| formula | symmetry | expt. | functional | calculated Eg [eV] |
|---|---|---|---|---|
| beryllium telluride | Pnma, no. 62 | BeTe (zinc blende, F-43m): band gap 2.8 eV (300 K, indirect, optical reflection) | HSE06+D3 | 2.56 |
| Tl11CuPa4F32 | Cm, no. 8 | - | PBE0 | 3.99 |
| K4Pd3Se2 | P-3m1, no. 164 | - | HSE06 hybrid DFT | 0.49 |
| SrMgSi4O10 | P4/ncc | - | HSE06 hybrid DFT | 6.29 |
| CuZnPS4 | I-4, no. 82 | - | r2SCAN meta-GGA | 2.32 |
| CaZn2WN4 | Pbca | - | HSE06 hybrid DFT | 3.60 |
| ordered Rb0.5Li0.5O | Pnma, no. 62 | - | HSE06 hybrid DFT | 4.42 |
| K4PtIn2 | P-3m1, no. 164 | - | HSE06 hybrid DFT | 0.00 |
| Sc3ThTiCN4 | C2/m | - | r2SCAN meta-GGA | 0.00 |
| Mg4In4SiTe12 | P3, no. 143 | - | HSE06 hybrid DFT | 1.00 |
| NaSrGaO3 | Pna2_1, no. 33 | - | HSE06 hybrid DFT | 4.63 |
| ordered Cs0.5Li0.5I | Cmc2_1, no. 36 | - | HSE06 hybrid DFT | 4.78 |
| barium carbonate | R-3c, no. 167 | - | HSE06 hybrid DFT | 6.08 |
| fergusonite yttrium niobate | C2/c, no. 15 | band gap 4.1 eV | r2SCAN meta-GGA | 4.14 |
| NaCl-type silver(I) iodide | - | AgI (phase not stated): band gap 2.8 eV (298 K) | HSE06+D3 | 1.63 |
| KGe3P3 | Pnma, no. 62 | - | HSE06 hybrid DFT | 1.79 |
| Na2NiGa6Al20O41 | C2/m | - | HSE06 hybrid DFT | 4.37 |
| Cu2NiAlS4 | Pc | - | HSE06 hybrid DFT | 0.13 |
| CuZn7Al7GeP8S8 | R3m | - | r²SCANh | 1.60 |
| CdTi4(AsO4)6 | P-1 | - | r2SCAN meta-GGA | 3.13 |
| Sr2CdIrO6 | P2_1/c, no. 14 | - | HSE06 hybrid DFT | 1.99 |
| ordered La3In0.5Al1.5Se7 | P3, no. 143 | - | HSE06 hybrid DFT | 1.14 |
| strontium pyroantimonate weberite | - | band gap 3.86 eV (powder, UV-vis diffuse reflectance) | HSE06 hybrid DFT | 3.34 |
| SrMn3InAl7Te16 | P1, no. 1 | - | HSE06 hybrid DFT | 2.07 |
| Be2Ge3As2Te | P-4m2, no. 115 | - | HSE06 hybrid DFT | 1.16 |
| Al3BC3 | Imm2, no. 44 | - | HSE06 with spin-orbit coupling | 1.46 |
| ordered K0.5Na0.5GaO2 | P222_1, no. 17 | - | HSE06 hybrid DFT | 4.60 |
| Y2BiN | P4/nmm, no. 129 | - | HSE06 hybrid DFT | 0.00 |
| CaCd(AsO4)(OH) | Pnnm, no. 58 | - | HSE06 hybrid DFT | 4.29 |
| Si3N4 | C2/m | Si3N4 (cubic spinel, Fd-3m): band gap 4.8 eV (powder, soft X-ray absorption and emission spectroscopy) | HSE06 hybrid DFT | 4.73 |
| MgZn2BeO4 | I-42m, no. 121 | - | HSE06 hybrid DFT | 3.98 |
| RaTe | Pm-3m | - | r²SCAN+rVV10 | 1.53 |